Calculated properties

HSE12s run on Au7Mo (P-6m2) finished: calculated electronic band gap = 0.0 eV
HSE06 hybrid DFT run on AlLuPd (Pnma), +3% uniaxial strain parallel to [001] finished: volume = 19 Å^3/atom
r2SCAN meta-GGA run on Au2V (Cmcm) (remark: doubtful) finished: DOS near E_F (about ±0.4 eV) = 0.562 states/eV per atom, maximum site-projected spin moment = 2.290 Bohr magnetons
HSE06 hybrid DFT run on AgAuPt6 (P4/mmm), (001) biaxial strain, ε = +3% finished: DOS near E_F (about ±0.2 eV) = 0.621 states/eV per atom
HSE06 hybrid DFT run on Sb2InSn (Cmmm) finished: DOS near E_F (about ±0.4 eV) = 0.457 states/eV per atom
HSE06 hybrid DFT run on GaLaPd (P-6m2) finished: calculated electronic band gap = 0.0 eV
DFT-LDA run on BeNi2Si (P4/mmm) (remark: without LO-TO splitting) finished: highest optical phonon frequency at Γ = 469 cm⁻¹
HSE06 hybrid DFT run on Pb5STe4 (R-3m) finished: calculated minimum direct band gap = 1.079 eV, median of the energy distribution of optical transitions = 2.581 eV
r2SCAN meta-GGA run on CFHgO3Rb (P-6m2), using the RbCdCO3F cell parameters finished: ⟨d_NN⟩ = 1.791 angstrom, mean bond length between the Hg site and its 8 nearest neighbours = 2.487 angstrom
GFN1-xTB (tight binding) run on Ge4Si7Sn (P3m1), (0001) biaxial strain, ε = +1.5% finished: volume = 24 Å^3/atom
SevenNet-0 (machine-learned potential) run on lanthanum dititanate (P21) finished: volume = 13 Å^3/atom; vs expt.: volume = 12.65 Å³/atom (diffraction)
DFT-LDA run on GeS2Sn (R-3m) (remark: without LO-TO splitting) finished: highest optical phonon frequency at Γ = 253 cm⁻¹